- Cd₆S₄SeTe (P3m1): PET-OMat-S (machine-learned potential) mean atomic volume 28.3 Å3/atom
- PdNi₃Si₄ (Pm), ε_[001] = +1.2%, uniaxial: DFT (PBEsol) mean atomic volume 12.6 Å3/atom
- Ni3Cu (Cmmm): DFT (PBE) mean atomic volume 11.2 Å3/atom
- Bi2O2S (I4/mmm): DFT (PBEsol) mean atomic volume 17.4 Å3/atom
- YSc₂InN₄ (I4/mmm): r2SCAN meta-GGA mean atomic volume 12.6 Å3/atom
- Sn₃SiO₈ (Cmmm), under 15 GPa: SevenNet-l3i5 (machine-learned potential) mean atomic volume 10.6 Å3/atom
- Hf5N5O2 (C2/m): AM05 mean atomic volume 11.4 Å3/atom
- zinc-blende FeN (F-43m): DFT (PBE) mean atomic volume 9.5 Å3/atom; vs measured: volume 9.99 Å³/atom (diffraction)
- SiGe (Pm), ε_[001] = -3%, uniaxial: Tersoff (force field) mean atomic volume 20.9 Å3/atom
- La₄Hf₃O₁₂ (R-3): DFT (PBEsol) mean atomic volume 13.3 Å3/atom
- B₂NP (R3m), (0001)-plane biaxial strain: -1%: DFT-LDA mean atomic volume 8.5 Å3/atom
- CrFeHgZn (P4mm), under 2 GPa: DFT (PBEsol) (remark: not the ground state) mean atomic volume 14.4 Å3/atom